Computed values

Crystal & Space group & Case & Theory & Remark & Result & measured \\
\hline
wurtzite InN & P63mc & -2.4% uniaxial strain along [11-20] & AM05 & doubtful: the result may have an error that comes from the set-up or the analysis & lowest optical phonon at the zone centre (negative if imaginary) 80.80 cm⁻¹ & - \\
CdPbF6 & R-3, no. 148 & (0001)-plane biaxial strain: +3%, cell clamped out of plane & r2SCAN & - & lowest optical phonon at the zone centre (negative if imaginary) 91.75 cm⁻¹ & - \\
ClBr & P21/c, no. 14 & - & HSE06+D3 & - & lowest optical phonon at the zone centre (negative if imaginary) 19.85 cm⁻¹ & - \\
NaCaLuH6 & P-6 & at 5 GPa & HSE06 & - & lowest optical phonon at the zone centre (negative if imaginary) 65.50 cm⁻¹ & - \\
TlMgScI2Br4 & C2 & - & PET-OMAD-S+D3(BJ) (machine-learned potential) & - & lowest optical phonon at the zone centre (negative if imaginary) 23.13 cm⁻¹ & - \\
Ti3HfCN3 & P4mm, no. 99 & - & PBEsol & - & lowest optical phonon at the zone centre (negative if imaginary) 137.0 cm⁻¹; resistivity from phonons at 300 K (in the basal plane) 22.32 μΩ cm; resistivity from phonons at 300 K (along c) 43.37 μΩ cm; electron-phonon coupling constant λ 0.687; electrons' mean free path at 300 K 3.736 nm & - \\
SrCdIn & C2/m, no. 12 & - & PET-OMat-S (machine-learned potential) & - & lowest optical phonon at the zone centre (negative if imaginary) 49.76 cm⁻¹ & - \\
LiAgO2 & C2/c, no. 15 & - & PBEsol & - & lowest optical phonon at the zone centre (negative if imaginary) 103.5 cm⁻¹; mean electronic relative permittivity 6.947; long-wavelength refractive index (mean over directions) 2.636 & - \\
Ag2TiCl6 & R-3, no. 148 & constrained to the Ag2ZrCl6 lattice & r2SCAN & - & lowest optical phonon at the zone centre (negative if imaginary) 30.75 cm⁻¹; mean electronic relative permittivity 4.552; long-wavelength refractive index (mean over directions) 2.133 & - \\
LiHTe & Ama2, no. 40 & - & PBEsol & - & lowest optical phonon at the zone centre (negative if imaginary) 52.39 cm⁻¹; mean electronic relative permittivity 4.306; long-wavelength refractive index (mean over directions) 2.075 & - \\
InGa2N2As & Imm2, no. 44 & +0.75% (001) biaxial strain & r2SCAN & - & lowest optical phonon at the zone centre (negative if imaginary) 72.10 cm⁻¹ & - \\
Cs2LiWF6 & Fm-3m, no. 225 & - & PBEsol & - & lowest optical phonon at the zone centre (negative if imaginary) 48.04 cm⁻¹ & - \\
GaB2NAs2 & P3m1 & - & PBEsol & - & lowest optical phonon at the zone centre (negative if imaginary) 104.0 cm⁻¹ & - \\
chalcopyrite AGS & I-42d, no. 122 & uniaxial strain ε = +1.5% along [001] & WC & - & lowest optical phonon at the zone centre (negative if imaginary) 32.47 cm⁻¹ & - \\
yttrium monoaluminate & Imma, no. 74 & uniaxial strain ε = -2% along [100] & r2SCAN & - & lowest optical phonon at the zone centre (negative if imaginary) 93.80 cm⁻¹; mean electronic relative permittivity 3.937; long-wavelength refractive index (mean over directions) 1.984 & unstrained YAlO3 (orthorhombic distorted perovskite (Pbnm), Pnma): electronic permittivity = 3.7 (single crystal, along c, 300 K, spectroscopic ellipsometry); unstrained YAlO3 (perovskite): refractive index = 1.94 (emission peak 347 nm) \\
Mg2CdZnTe4 & Pmm2, no. 25 & under +1.12% shear between [010] and [100] & PBEsol & - & lowest optical phonon at the zone centre (negative if imaginary) 33.91 cm⁻¹; mean electronic relative permittivity 7.094; long-wavelength refractive index (mean over directions) 2.663 & - \\
Ag2ThBr6 & P-31m, no. 162 & - & HSE06+D3(BJ) & - & lowest optical phonon at the zone centre (negative if imaginary) 17.69 cm⁻¹ & - \\
RbCl2F & P4/mmm & +1% uniaxial strain along [100] & B3LYP & - & lowest optical phonon at the zone centre (negative if imaginary) 56.92 cm⁻¹ & - \\
Hf2W3 & R-3m, no. 166 & - & r2SCAN & - & lowest optical phonon at the zone centre (negative if imaginary) 122.2 cm⁻¹ & - \\
hcp gold & - & uniaxial strain ε = -1% along [11-20] & r2SCAN & - & lowest optical phonon at the zone centre (negative if imaginary) 32.07 cm⁻¹ & - \\
BaCaIr2Ge6 & Amm2, no. 38 & at a pressure of 12 GPa & r2SCAN & - & lowest optical phonon at the zone centre (negative if imaginary) 82.64 cm⁻¹ & - \\
α-Zn2V2O7 & C2/c & -1.5% uniaxial strain along [001] & PBEsol & - & lowest optical phonon at the zone centre (negative if imaginary) 70.39 cm⁻¹; mean electronic relative permittivity 4.486; long-wavelength refractive index (mean over directions) 2.118 & - \\
In4SnO8 & C2/m, no. 12 & - & MACE-MPA-0 (machine-learned potential) & - & lowest optical phonon at the zone centre (negative if imaginary) 61.64 cm⁻¹ & - \\
HfW2TiO8 & Cmmm & - & r2SCAN & - & lowest optical phonon at the zone centre (negative if imaginary) -200.0 cm⁻¹ & - \\
ZrV2S4Se2 & P-3m1, no. 164 & -0.75% (0001) biaxial strain & r2SCAN+rVV10 & - & lowest optical phonon at the zone centre (negative if imaginary) 27.61 cm⁻¹ & - \\
BaSnS2 & P21/m, no. 11 & - & PBEsol & - & lowest optical phonon at the zone centre (negative if imaginary) 27.87 cm⁻¹ & - \\
Y2Ga2AlAs5 & R3m, no. 160 & - & PET-MAD-S 1.6 (machine-learned potential) & - & lowest optical phonon at the zone centre (negative if imaginary) -31.14 cm⁻¹ & - \\
ZrTi3C2S2 & P3m1, no. 156 & - & PBEsol & - & lowest optical phonon at the zone centre (negative if imaginary) 137.8 cm⁻¹; resistivity from phonons at 300 K (in the basal plane) 13.62 μΩ cm; resistivity from phonons at 300 K (along c) 20.71 μΩ cm; electron-phonon coupling constant λ 0.107; electrons' mean free path at 300 K 21.20 nm & - \\
AuAlS2 & P2/c, no. 13 & uniaxial strain ε = +1.5% along [001] & r2SCAN & - & lowest optical phonon at the zone centre (negative if imaginary) 47.64 cm⁻¹ & - \\
MgCu2GeTe4 & I-42m, no. 121 & - & MACE-MPA-0 (machine-learned potential) & - & lowest optical phonon at the zone centre (negative if imaginary) 46.39 cm⁻¹ & - \\
ScSnTe & P4/nmm & +1% biaxial strain in the (001) plane, other dimensions held & r2SCAN & - & lowest optical phonon at the zone centre (negative if imaginary) 40.04 cm⁻¹ & - \\
AuCrSe2 & R3m, no. 160 & - & r2SCAN & - & lowest optical phonon at the zone centre (negative if imaginary) -42.29 cm⁻¹ & - \\